First-principles data

crystal, symmetry, system, method, remark, result, observed
AsNb2P, Imm2, +1% biaxial strain parallel to (100), PBEsol, -, DOS near E_F (about ±0.2 eV) 0.182 states/eV per atom; strain energy per atom 2.829 meV/atom; mean in-plane normal stress in the tension-positive convention 2.991 GPa, -
Nb2S8TaV, -, "2D form, biaxial strain ε_∥ = +2.4%", WC, -, DOS near E_F (about ±0.2 eV) 0.558 states/eV per atom; spin polarisation of the electronic states near the Fermi level 28.86 %; highest spin moment of any atom 1.368 μ_B, -
VTe2, -, "sheet, +2.25% uniaxial strain in its plane, at right angles to a shortest lattice vector", LDA, doubtful, DOS near E_F (about ±0.2 eV) 0.722 states/eV per atom; spin polarisation of the electronic states near the Fermi level -13.59 %, -
SiGe, R-3m, on the lattice of SiSn, LAK, -, DOS near E_F (about ±0.2 eV) 0.007 states/eV per atom, -
dihafnium sulfide, P63/mmc, -0.5% biaxial strain parallel to (11-20), PBE, -, DOS near E_F (about ±0.2 eV) 0.425 states/eV per atom; strain energy per atom 0.801 meV/atom; mean in-plane normal stress in the tension-positive convention -1.234 GPa, -
NbO6RuSr2, P4/mmm, -, LDA, -, DOS near E_F (about ±0.2 eV) 0.415 states/eV per atom; spin polarisation of the electronic states near the Fermi level -6.38 %; highest spin moment of any atom 0.346 μ_B, -
HfZrN2, P-6m2, -0.5% uniaxial strain along [1-100], PBE, -, DOS near E_F (about ±0.2 eV) 0.272 states/eV per atom; strain energy per atom 0.458 meV/atom; uniaxial stress (tension positive) -2.213 GPa, -
1T-titanium ditelluride, P-3m1, -, LDA, -, DOS near E_F (about ±0.2 eV) 0.487 states/eV per atom; mean Fermi velocity ⟨v_F⟩ 4.528 10⁵ m/s, -
Pt2Sb3, P63/mmc, -, WC, doubtful, DOS near E_F (about ±0.2 eV) 0.596 states/eV per atom, -
zirconium nickel tin, P-62m, in the unit cell of ZrNiAl, WC, -, DOS near E_F (about ±0.2 eV) 0.839 states/eV per atom, -
AgAl3, C2/m, -, PBE, -, DOS near E_F (about ±0.2 eV) 0.350 states/eV per atom, -
MoRe, Cmmm, -, PBE, -, DOS near E_F (about ±0.2 eV) 0.936 states/eV per atom; mean Fermi velocity ⟨v_F⟩ 6.834 10⁵ m/s; relative energy E_rel (reference: Cmm2 structure) -21.08 meV/atom, -
CsCl-type AgZn, -, -, PBE, -, DOS near E_F (about ±0.2 eV) 0.250 states/eV per atom; mean Fermi velocity ⟨v_F⟩ 13.99 10⁵ m/s; shear modulus (VRH average) 23.03 GPa; polycrystalline Young's modulus (Hill) 63.85 GPa; elastic constant C11 100.2 GPa; elastic constant C12 90.01 GPa, C11 101.9 GPa (ultrasonic pulse-echo data of Matsuo 1980)
CrMg2O4, I4/mmm, in the unit cell of Cd2CrO4, revPBE+U, -, DOS near E_F (about ±0.2 eV) 0.172 states/eV per atom; spin polarisation of the electronic states near the Fermi level 99.96 %; highest spin moment of any atom 2.110 μ_B, -
Bi2Sb, C2/m, +1% uniaxial strain along [001], rev-vdW-DF2, doubtful, DOS near E_F (about ±0.2 eV) 0.102 states/eV per atom, -
AlAs2Ga4Sb3, R3m, -, PBEsol, doubtful, DOS near E_F (about ±0.2 eV) 0.030 states/eV per atom, -